DFT results

| crystal | space group | case | functional | result | measured |
|---|---|---|---|---|---|
| ZrWSn$_{2}$Se$_{8}$ | C2/m | - | PET-OMat-S (machine-learned potential) | volume per atom 27.5 A^3/atom | - |
| NbS$_{2}$ | - | sheet, 180°-twisted bilayer, S-on-S stacking | PBE+D3(BJ) | electronic density of states near the Fermi level (within about 0.2 eV) 0.847 states/eV per atom; bilayer binding energy 0.378 J/m2 | - |
| RbCl | Pm$\bar{3}$m | - | r2SCAN+D3(BJ) | volume per atom 29.6 A^3/atom | RbCl (Fm-3m): volume 35.60 Å³/atom (diffraction) |
| TiZrN$_{2}$ | P$\bar{6}$m2 | - | GGA-PBEsol | formation energy -1.81 eV/atom | - |
| MnP | Pnma | - | WC | electronic density of states near the Fermi level (within about 0.4 eV) 0.654 states/eV per atom; spin polarization ratio near the Fermi energy -22.38 %; largest local spin magnetic moment μ$_{spin}$ 1.321 μB | ordered moment 1.3 μB (for Mn) |
| Cd$_{4}$S$_{2}$TeSe | P$\bar{4}$m2 | superlattice with a 1 + 1 repeat | WC | conduction-band effective mass 0.06 mₑ | - |
| Cd4TeSSe2 | P3m1 | 2 + 2 superlattice | Stillinger-Weber (force field) | volume per atom 28.4 A^3/atom | - |
| WSSe | - | sheet, 180°-twisted bilayer with S in the hollow position | GGA-PBE | calculated energy gap 1.05 eV | - |